DFT results

Fe₄Si₃Ge (Im3̄m) | TPSS (remark: doubtful) | density of electronic states g(E) within roughly 0.4 eV on either side of the Fermi level 0.430 states/eV per atom
CaZnCuGe2 (I-4m2) | PBEsol | ab-plane ρ × λ 17.32 10⁻¹⁶ Ω m² | c-axis resistivity scaling figure of merit (ρ_0λ) 23.94 10⁻¹⁶ Ω m² | isotropic Poisson ratio (VRH) 0.254 | polycrystalline P-wave velocity 4.869 km/s | transverse elastic wave velocity in the polycrystal 2.795 km/s | Debye temperature from elastic constants 355.2 K
SnCa₂O₄ (Pbam) | r²SCAN | average volume per atom 13.0 Å^3/atom; vs experimental value: volume 13.02 Å³/atom (diffraction)
hexagonal Gd2O3 (P-3m1), -2.4% biaxial strain in the (10-10) plane | HISS (remark: without LO-TO splitting) | highest-frequency Γ mode without LO–TO splitting 508 cm^-1; vs experimental value: unstrained Gd2O3 (Ia-3): highest zone-centre phonon 569 cm⁻¹ (powder, Raman)
ReB2-type RuB₂ (P6₃/mmc) | r2SCAN+SOC | ΔE_f -0.29 eV/atom
Be₃Zn₂MgAs₃H₃ (R3) | HSE06 (remark: doubtful: the cell and its end members may not have kept one structure) | energy of mixing ΔE_mix (reference states: MgBeAsH and ZnBeAsH, both in space group P3m1) -1.977 meV/atom
A15 V3Pb (Pm-3n) | PBEsol+DMFT | maximum dynamically screened moment of a d shell in the paramagnetic state 0.426 Bohr magnetons | highest instantaneous on-site magnetic moment of the d electrons 1.984 Bohr magnetons | quasiparticle mass renormalization 1.473
AlHfSc (P4/nmm) | r²SCAN | density of electronic states g(E) within roughly 0.2 eV on either side of the Fermi level 0.846 states/eV per atom | directionally averaged bare plasma frequency 2.805 eV | unscreened plasma energy in the basal plane 3.048 eV | c-axis unscreened plasma energy 2.243 eV | bulk resistivity × MFP, directional mean 18.36 10⁻¹⁶ Ω m² | ab-plane ρ × λ 16.33 10⁻¹⁶ Ω m²
CdCu₂GeS₂Te₂ (C2) | MACE-MPA-0 (machine-learned potential) | average volume per atom 24.8 Å^3/atom
VAu (Pmma) | PET-OMAD-S (machine-learned potential) (remark: without LO-TO splitting) | highest-frequency Γ mode without LO–TO splitting 248 cm^-1
CoTa₂P (Amm2) | SevenNet-0 (machine-learned potential) (remark: doubtful: it relaxed to a cell whose proportions differ from the given one's by over 8%) | K_0 215 GPa
wurtzite GaP (P63mc) | GW (G₀W₀@HSE06) | calculated VBM–CBM gap 2.48 eV; vs experimental value: GaP (P63mc): band gap 2.19 eV (nanostructure, film, 10 K, photoluminescence excitation)
B19 PtMo, -2.4% (010) biaxial strain | r2SCAN+SOC | density of electronic states g(E) within roughly 0.2 eV on either side of the Fermi level 0.701 states/eV per atom | ⟨v_F⟩ 3.574 10⁵ m/s | total energy per atom referenced to zero strain 34.39 meV/atom | mean in-plane stress σ_∥ (positive = tensile) -15.05 GPa
In₂Ru₄Lu₃Y₃ (I4/mmm) | r²SCAN | average volume per atom 21.2 Å^3/atom
Au3In (P63/mmc) | r2SCAN+rVV10 | ΔE_f -0.14 eV/atom
MgSn₄Se₂Te₃ (R3m) | MACE-MPA-0 (machine-learned potential) | isotropic shear modulus μ (Hill approximation) 14.76 GPa | Young's modulus (Voigt–Reuss–Hill average) 38.15 GPa | elastic stiffness constant C11 55.99 GPa | elastic stiffness constant C12 24.36 GPa | elastic stiffness constant C13 21.73 GPa | elastic stiffness constant C33 35.72 GPa
Ga₂RhIn₃ (Immm), constrained to the Mg₃RhGa₂ lattice | r²SCAN | mean nearest-neighbor separation 2.644 angstrom | avg. 1NN shell distance (In site) 3.121 angstrom
WNbSSe₃ (P3m1) | r2SCAN+D3(BJ) (remark: without LO-TO splitting) | highest-frequency Γ mode without LO–TO splitting 387 cm^-1
Ni2CuGa (P4/mmm) | AM05 | ΔE_f -0.32 eV/atom
In₂ScBN₄ (C2/m) | r²SCAN | lowest Γ-point phonon frequency excluding acoustic modes (imaginary reported as negative) -661.2 cm^-1
Na2Cd2F4BrCl (I4mm) | SevenNet-0 (machine-learned potential) | lowest Γ-point phonon frequency excluding acoustic modes (imaginary reported as negative) 30.98 cm^-1
InZnAgTa (P4mm) | PBEsol (remark: without LO-TO splitting) | highest-frequency Γ mode without LO–TO splitting 202 cm^-1
K2WO4 (Fd-3m) | r²SCAN | average volume per atom 17.6 Å^3/atom; vs experimental value: K2WO4 (C2/m): volume 18.36 Å³/atom (diffraction)
HfGeO4 (I41/a), +1.2% biaxial strain in the (001) plane | r²SCAN | static dielectric constant κ 16.6